DFT results

BeCd$_2$S$_2$Se (Imm2); PBEsol; volume 21.7 Å³ per atom
GeBi$_3$SbTe$_7$ (P3m1); rVV10; computed energy band gap 0.34 eV
VNbTaC$_2$ (R3m); r2SCAN; volume 12.0 Å³ per atom
α-platinum dioxide (P$\bar{3}$m1); r²SCAN+rVV10 (remark: without LO-TO splitting); maximum zone-center phonon frequency (no LO-TO splitting) 573 cm^-1 [observed: highest zone-centre phonon = 560 cm⁻¹ (α, Eg, highest of Raman-active modes only, Raman scattering)]
Al$_3$Cu$_2$Ag (Fmm2), +0.8% biaxial strain parallel to (001); r2SCAN; computed energy band gap 0.00 eV
rock-salt LaN (Fm-3m); r2SCAN; longitudinal sound velocity v$_l$ (polycrystalline) 5.853 km s⁻¹; shear sound speed (polycrystalline) 3.242 km s⁻¹; Debye temperature from elastic wave velocities 405.8 K [observed: Debye temperature = 300 K (B1, calorimetric, computed per mole of metal atoms, not per mole of all atoms, low-temperature specific heat)]
Gd$_2$CaSe$_4$ (Pnma); PBE+U; magnetic moment 0.00 μB/atom
PtCu$_3$ (Pm$\bar{3}$m); PBE+SOC (remark: doubtful); average Fermi velocity 4.979 10⁵ m/s
ordered Sn$_{0.5}$Ge$_{0.5}$Te (R$\bar{3}$m), +0.8% biaxial strain parallel to (0001); r2SCAN; strain energy E$_s$ 0.902 meV atom⁻¹; average in-plane stress (tensile positive) 0.665 GPa
ScGe$_2$SbTe$_5$ (P3m1); r2SCAN; computed direct gap E$_g$,dir 0.345 eV
Ag2In (P63/mmc), at 10 GPa; PBE; cell parameter a 4.678 Å; c 5.647 Å; mass per unit volume 10.26 g/cm^3; nearest-neighbor distance averaged over all atoms 2.742 Å; shortest In–neighbor distance in the first coordination shell 2.701 Å; distance from indium to the furthest atom in its first coordination sphere 3.048 Å
VBiSe$_4$ (P$\bar{6}$m2); optB88-vdW; DOS within ~0.2 eV of E$_F$ 0.571 states/eV per atom; DOS spin polarization near E$_F$ -15.42 %; maximum spin magnetic moment on a single atom 1.002 Bohr magnetons
β-lutetium pyrosilicate; PBEsol; orientationally averaged effective hole mass (harmonic average) 2.598 mₑ
C (Fd-3m); WC; computed energy band gap 4.05 eV [observed: band gap = 5.45 eV (diamond)]
HfLi$_8$O$_6$ (R$\bar{3}$), (0001)-plane biaxial strain: +3%, cell clamped out of plane; HSEsol; computed energy band gap 6.83 eV
InCr3O4Cl4, sheet, +1.5% biaxial strain in its plane; PBEsol; magnetic moment 0.75 μB/atom
Al$_2$Ti$_4$CO (P$\bar{3}$m1); PBE; DOS at E$_F$ 0.412 states/eV per atom
ZrGeSi$_4$N$_8$ (Pm); GFN1-xTB (tight binding) (remark: doubtful); electron effective mass 3.62 mₑ
ordered In$_{0.5}$Al$_{0.5}$P (P$\bar{4}$m2); B3PW91; computed direct gap E$_g$,dir 2.792 eV [observed: In0.5Al0.5P (zincblende random alloy, F-43m): smallest direct gap = 2.6 eV (film, low-temperature optical absorption)]
ordered Mg$_{0.5}$Cd$_{0.5}$Te (I$\bar{4}$2d); PBEsol; cell parameter a 6.460 Å; c 12.95 Å; mass per unit volume 4.815 g/cm^3; nearest-neighbor distance averaged over all atoms 2.793 Å
L11 PdPt, -2% biaxial strain parallel to (0001); MS2; volume 14.4 Å³ per atom
BiKGe$_2$O$_6$ (I$\bar{4}$2m); r²SCAN+rVV10; volume 10.8 Å³ per atom
Mo$_2$WTa (P2/m); PET-OMAD-S (machine-learned potential); incompressibility 249 GPa
Pt (Fm-3m); revPBE; DOS within ~0.2 eV of E$_F$ 1.817 states/eV per atom; average Fermi velocity 4.239 10⁵ m/s